First-principles data

Calculations on Cu2GeS2Se [Imm2] with r2SCAN meta-GGA yield a D(E) averaged from about 0.2 eV below to about 0.2 eV above EF of 0.040 states/eV per atom. Calculations on Pb2Ge3S2Se3 [R3m] (at 0.5 GPa) with DFT (PBEsol) yield a lattice parameter a of 3.986 angstrom, a cell length c of 49.92 angstrom, a theoretical density of 6.768 g/cm^3, an average distance from each atom to its closest neighbor of 2.770 angstrom and a ⟨d⟩ from the Pb site to its 6 NNs of 2.987 angstrom. Calculations on PtRhCuAl3 [I4/mmm] with DFT-LDA yield a heat of formation of -0.76 eV atom⁻¹. Calculations on Ba3O2Se [P-3m1] with MACE-MPA-0 (machine-learned potential) yield a polycrystalline shear modulus in the Voigt-Reuss-Hill approximation of 23.59 GPa, a Young's modulus (Voigt–Reuss–Hill average) of 61.00 GPa, an elastic stiffness constant C11 of 75.10 GPa, an elastic stiffness constant C12 of 37.82 GPa, an elastic stiffness constant C13 of 33.13 GPa and an elastic stiffness constant C33 of 84.18 GPa. With PBE0, we obtain for MgZn3O4 [Cmmm] (uniaxially strained by -2.4% along [100], zero transverse strain) a theoretical Eg^dir of 4.022 eV. In the lab, Mg0.25Zn0.75O (alloy, wurtzite, P63mc) shows a band gap of 3.8 eV (film, 300 K, optical absorption). Calculations on SrMgAgSn2 [I-4m2] (-3% strain applied along the [001] axis) with r2SCAN meta-GGA yield an avg. transverse strain εT of 0.950 %. With HSE06 hybrid DFT, we obtain for Pt7Pd [Fm-3m] a theoretical Eg of 0.00 eV. Calculations on La2Ag2ZnHgGa4 [C222] with HISS yield a theoretical Eg of 0.00 eV. Calculations on Pb3Sn3S2Se4 [P-3m1] with rev-vdW-DF2 yield a mean atomic volume of 28.3 Å^3/atom. With r2SCAN meta-GGA, we obtain for RbNaNb2O6 [Pm] (remark: doubtful: the cell's symmetry or starting geometry may have kept it from a lower structure) a mean atomic volume of 13.1 Å^3/atom. With EAM (force field), we obtain for TiTa5Pt2 [P-4m2] an incompressibility of 167 GPa. Calculations on Ga2NSb [Pmc2_1] (-2.4% strain applied along the [100] axis) with HSE06 hybrid DFT yield a D(E) averaged from about 0.2 eV below to about 0.2 eV above EF of 0.164 states/eV per atom, a strain energy Es of 3.077 meV/atom and a σ (uniaxial, tension positive) of -2.055 GPa.